PW91 gives triclinic Rb4B4Se5S7 (P1) (remark: doubtful: it includes the strain energy of another functional's geometry) a formation energy of -0.68 eV per atom. GGA-PBE predicts that orthorhombic Sn4SiCGe4 (Imm2) (remark: doubtful: it includes the strain energy of another functional's geometry) has a formation energy of 0.36 eV per atom. r²SCAN predicts that orthorhombic TaW2MoN4 (Amm2) has a formation energy of -0.55 eV per atom. DFT-LDA gives the (100) tetragonal YNi2Si2 surface (I4/mmm) (thickness t = 7.9 Å) a work function Φ of 4.34 eV. WC predicts that a (001) film of Ta2NbSi6 (t_film ≈ 13 Å, surface ∥ parent {0001}_hex) has a near-Fermi-level density of states (DOS, window half-width ≈ 0.2 eV) of 0.653 states/eV per atom. DFT-LDA predicts that orthorhombic ZrTiN (Pmn2_1) has a K0 of 211 GPa. optB88-vdW gives GaAlNAs (P3m1) a mean atomic volume of 17.2 Å³/atom. GGA-PBEsol gives Fe-site Co (Co_Fe) (next to 1 Fe and 7 Mn) in rhombohedral Mn3Fe4 (R-3m) (doped with 25% cobalt) a near-Fermi-level density of states (DOS, window half-width ≈ 0.4 eV) of 1.240 states/eV per atom, an electron spin polarization in an energy window around EF of 36.75 %, a net spin magnetisation per cell of 11.78 μ_B and a largest local magnetic moment (spin contribution) of 1.980 μ_B. r²SCAN predicts that a (110) film of W (~9 Å thick) has a near-Fermi-level density of states (DOS, window half-width ≈ 0.2 eV) of 0.665 states/eV per atom. GGA-PBEsol predicts that the (111) diamond-cubic Ge surface (H-terminated 13.3 Å slab) has an E_vac − E_CBM of 4.21 eV. GGA-PBEsol gives Co-site Cu (Cu_Co) (site 1 of 2) in monoclinic IrCo2NiSi4 (Pm) (site fraction 1/8) a cell length a of 5.268 Å, a b lattice parameter of 3.186 Å, a c lattice constant of 5.866 Å, an average nearest-neighbor distance at the 6-coordinate dopant site of 2.407 Å and a relative change in volume per atom of 1.157 %. WC predicts that the (11-20) rhombohedral Zr2CN surface (R-3m) (thickness t = 9.9 Å) (remark: doubtful: it includes the strain energy of another functional's geometry) has a specific surface energy of 3.23 J/m2. DFT-LDA predicts that the (0001) alpha-quartz SiO2 surface (P3_121) (thickness t = 7.3 Å) has an E_vac − E_VBM of 8.76 eV. Experiment gives SiO2 (amorphous) an ionisation energy of 9.4 eV. r²SCAN gives a neutral Pb-on-Ba antisite defect (Pb_Ba) in cubic Ba2ZrPbO6 (Fm-3m) (supercell size: 40 atoms, reference: pure elements) (remark: doubtful: it includes the strain energy of another functional's geometry) a defect formation energy of 4.58 eV. DFT-LDA gives the (110) tetragonal Sn3Si surface (I-42d) (thickness t = 8.4 Å) (remark: doubtful: it includes the strain energy of another functional's geometry) a specific surface energy of 0.63 J/m2. DFT-LDA gives Nb4CN3 (Cm) a near-Fermi-level density of states (DOS, window half-width ≈ 0.4 eV) of 0.357 states/eV per atom. DFT-LDA gives the (11-20) trigonal MgZnSSe surface (P3m1) (thickness t = 16.1 Å) an E_vac − E_CBM of 4.21 eV. GGA-PBE predicts that the (100) orthorhombic InGaAs2 surface (Pmn2_1) (thickness t = 6.2 Å) (remark: doubtful: it includes the strain energy of another functional's geometry) has a specific surface energy of 0.54 J/m2. r²SCAN gives Nb-site Bi (Bi_Nb) in anti-NiAs-type NbN (site fraction 1/18) a ΔE_sub of 6.83 eV. GGA-PBEsol gives the (010) orthorhombic Ti2CrN3 surface (Immm) (thickness t = 8.4 Å) a net magnetic moment μ of 0.39 μB/atom. MACE-MPA-0 (machine-learned potential) gives Fe3CoB2 (Fmm2) (remark: without LO-TO splitting) a highest Γ-point phonon frequency of 527 1/cm. rev-vdW-DF2 gives the (010) orthorhombic MgSiN2 surface (thickness t = 9.7 Å) an E_vac − E_CBM of 2.86 eV. GGA-PBEsol predicts that the (10-10) NiAs-type NiBi surface (thickness t = 7.1 Å) has a near-Fermi-level density of states (DOS, window half-width ≈ 0.2 eV) of 0.926 states/eV per atom. GGA-PBEsol predicts that the (100) surface of SnGeSi (Imm2) (6.2 Å film, hydrogen-capped) has a surface formation energy with respect to the bulk and H2 molecules of 0.300 J/m2. GGA-PBE gives orthorhombic Pd4Au3Ag2In3 (Imm2) a formation energy of -0.30 eV per atom. r²SCAN predicts that the (100) tetragonal YRh2Ge2 surface (I4/mmm) (thickness t = 6.1 Å) has a theoretical bandgap of 0.00 eV. GGA-PBEsol gives monoclinic CoIr2 (C2/c) (remark: doubtful) a largest local magnetic moment (spin contribution) of 0.275 μ_B. BLYP gives the (110) rock-salt ZnO surface (Fm-3m) (thickness t = 10.7 Å) a work function Φ of 5.01 eV. Experimentally, ZnO (P63mc) has a work function of 4.68 eV. GGA-PBE gives the (10-10) rhombohedral Al2NP surface (R-3m) (thickness t = 5.5 Å) a mean nearest-neighbour (NN) spacing of 1.963 Å, an extent of the slab's atomic coordinates along the surface normal of 5.927 Å and a shortest interatomic contact of 1.791 Å. GGA-PBE predicts that the (110) surface of RuFeCoSi (F-43m) (8.0 Å film) has a net magnetic moment μ of 1.06 μB/atom. PBE0 predicts that monoclinic SnGeS3 (P2_1/c) has a theoretical bandgap of 2.74 eV. When SnGeS3 (P21/c) is measured, the band gap is 2.23 eV. BLYP gives the (001) surface of tetrarooseveltite (BiAsO4) (thickness t = 8.7 Å) an E_vac − E_VBM of 7.10 eV.